Task: estimate the DFT-PBEsol result for BeSc2P2S (P-6m2).
Answer: atomic volume 20.6 Å^3/atom

Task: estimate the PBE+D3(BJ) result for W2MoS6 (Cm, No. 8) (+2.4% biaxial strain in the (001) plane).
Answer: a-axis length 12.47 Å, b 3.232 Å, unit-cell edge length c 9.484 Å, mass density 6.714 g cm⁻³, average nearest-neighbor distance ⟨dNN⟩ 2.399 Å and shortest W–neighbor distance in the first coordination shell 2.392 Å

Task: estimate the DFT-PBEsol result for HfScAuGa (F-43m, No. 216) (on the lattice of LuScAuGa).
Answer: average nearest-neighbor distance ⟨dNN⟩ 2.958 Å and average nearest-neighbor distance at the 8-coordinate Hf site 2.958 Å

Q: What does DFT-r2SCAN give for ZrRuN2 (R-3m, No. 166) (+3.6% shear strain between [0001] and [1-100]) (remark: without LO-TO splitting)?
A: The highest phonon wavenumber at q = 0 (without LO–TO splitting) is 636 cm^-1.

Task: estimate the DFT-PBE result for Mn2FePd (P4/mmm, No. 123) (on the lattice of Mn2FeNi).
Answer: density of states at the Fermi energy 1.014 states/eV per atom, mean Fermi velocity ⟨vF⟩ 2.709 10⁵ m/s, spin polarization around the Fermi energy 18.27 % and largest atomic spin magnetic moment 2.777 μ_B

Task: estimate the DFT (LDA) result for Sc2GaAlO6 (P-6m2, No. 187) (-1.5% uniaxial strain along [1-100]).
Answer: theoretical Eg 3.11 eV

Q: What does DFT-PBE give for Ba3HfTi2O9 (P4/mmm) (+2% uniaxial strain along [001])?
A: The conduction-band effective mass is 0.67 mₑ.

Task: estimate the DFT-r2SCAN result for CoNiAl2 (P2_1, No. 4) (-1% uniaxial strain along [100]).
Answer: density of states within about 0.2 eV of the Fermi energy 0.729 states/eV per atom, strain energy Es 0.892 meV per atom and uniaxial stress σ (positive in tension) -2.497 GPa

Task: estimate the DFT-PBEsol result for Al2PAs (P3m1) (-1% uniaxial strain along [0001]).
Answer: ⟨ε⊥⟩ 0.222 %

Q: What does DFT-r2SCAN give for B2 MgAu?
A: The density of states within about 0.2 eV of the Fermi energy is 0.258 states/eV per atom, the mean Fermi velocity ⟨vF⟩ is 13.66 10⁵ m/s, the intraband plasma frequency ωp (isotropic average) is 9.007 eV and the ρ0λ averaged over transport directions is 8.818 10⁻¹⁶ Ω m².

Task: estimate the DFT-PBE result for TaNbAsP (Imm2) (+2.4% biaxial strain in the (001) plane).
Answer: maximum distance from Ta to its first-shell neighbors 2.650 Å and out-of-plane strain normal to (001) -2.129 %

Q: What does DFT-PBEsol give for BeCd3S3Se (R3m, No. 160)?
A: The conduction-band effective mass is 0.13 mₑ.

Q: What does rSCAN give for Cu2AlGaO4 (P-3m1, No. 164)?
A: The conduction-band effective mass is 0.55 mₑ.

Q: What does DFT-PBEsol give for Hf2TaGeO8 (Pmm2) (at 3 GPa)?
A: The a-axis length is 3.501 Å, the b is 3.501 Å, the unit-cell edge length c is 10.27 Å, the mass density is 9.739 g cm⁻³, the average nearest-neighbor distance ⟨dNN⟩ is 2.002 Å and the shortest O–neighbor distance in the first coordination shell is 1.937 Å.

Task: estimate the AM05 result for wurtzite InAs (P63mc) (remark: doubtful).
Answer: elastic modulus C44 21.28 GPa, Poisson's ratio (Voigt–Reuss–Hill average) 0.299, Vickers hardness HV from an empirical formula 3.781 GPa, longitudinal wave velocity of the polycrystalline aggregate 4.000 km/s, isotropic aggregate VS 2.142 km/s and ΘD (elastic) 232.2 K
In experiments on InAs (F-43m), the Poisson's ratio is 0.282 (isotropic average of measured elastic constants), the microindentation hardness is 323 kgf/mm², or 3.168 GPa (load 20 g, extrapolated to crack-free impressions, PMT-3 diamond pyramid), the longitudinal speed of sound is 4.2 km/s and the transverse speed of sound is 2.35 km/s. In experiments on InAs (sphalerite, F-43m), the Debye temperature is 249 K.

Task: estimate the Stillinger-Weber (force field) result for CdZnS2 (P3m1, No. 156) (+2% biaxial strain in the (0001) plane, other dimensions held).
Answer: strain energy Es 10.29 meV per atom and average in-plane stress (tensile positive) 3.593 GPa

Task: estimate the DFT-PBEsol result for Ti5CN4 (R-3m, No. 166).
Answer: density of states within about 0.2 eV of the Fermi energy 0.377 states/eV per atom

Task: estimate the DFT-r2SCAN result for TaWMo2 (P2/m, No. 10) (-1% biaxial strain in the (001) plane).
Answer: atomic volume 16.1 Å^3/atom

Q: What does DFT (LDA) give for In2Ga5As7 (R3m, No. 160) (+2% biaxial strain in the (0001) plane)?
A: The atomic volume is 24.5 Å^3/atom.

Task: estimate the PBEsol+D3(BJ) result for wurtzite ZnS (P63mc).
Answer: theoretical Eg 2.02 eV
When it is measured, the band gap is 3.91 eV (2H, 2 K, gap at Gamma).

Q: What does PBE+U give for Mn2CoWO6 (R3, No. 146)?
A: The enthalpy of formation is -1.98 eV per atom.

Task: estimate the LAK result for Ge2ZrSnO6 (Amm2) (remark: doubtful: it includes the strain energy of another functional's geometry).
Answer: enthalpy of formation -1.93 eV per atom

Task: estimate the DFT (LDA) result for FeCoC2O6 (R-3, No. 148) (-0.8% biaxial strain in the (0001) plane).
Answer: out-of-plane strain normal to (0001) 1.069 %

Q: What does PBE+U give for K2MnVF8 (P2/c, No. 13)?
A: The enthalpy of formation is -3.08 eV per atom.

Task: estimate the HSEsol result for a sheet of MnBiSbTe4.
Answer: largest atomic spin magnetic moment 4.462 μ_B

Task: estimate the DFT-r2SCAN result for Ta3NbC4 (C2/m).
Answer: a-axis length 10.48 Å, b 3.161 Å, unit-cell edge length c 5.480 Å, mass density 12.70 g cm⁻³, average nearest-neighbor distance ⟨dNN⟩ 2.231 Å and lattice parameter β (conventional cell) 100.1 °

Task: estimate the PET-OMat-S (machine-learned potential) result for In2Al3PSb4 (R3m, No. 160).
Answer: enthalpy of formation -0.14 eV per atom

Task: estimate the DFT (LDA) result for Al2AsSb (F-43m, No. 216).
Answer: harmonic mean of the directional hole effective masses 0.167 mₑ

Task: estimate the DFT-r2SCAN result for Cs3KV2F12 (P-4m2, No. 115).
Answer: magnetic moment per atom 0.11 Bohr magnetons per atom

Q: What does DFT (LDA) give for YScIn2N4 (P2/m)?
A: The G_VRH is 103.6 GPa and the VRH Young's modulus is 264.2 GPa.

Task: estimate the DFT-r2SCAN result for SiSn (P-6m2, No. 187).
Answer: bulk elastic modulus 63 GPa

Q: What does DFT-r2SCAN give for MnS2 (R-3m, No. 166)?
A: The largest atomic spin magnetic moment is 3.064 μ_B.
In the lab, MnS2 (pyrite, Pa-3) shows an ordered moment of 5 μB (for Mn).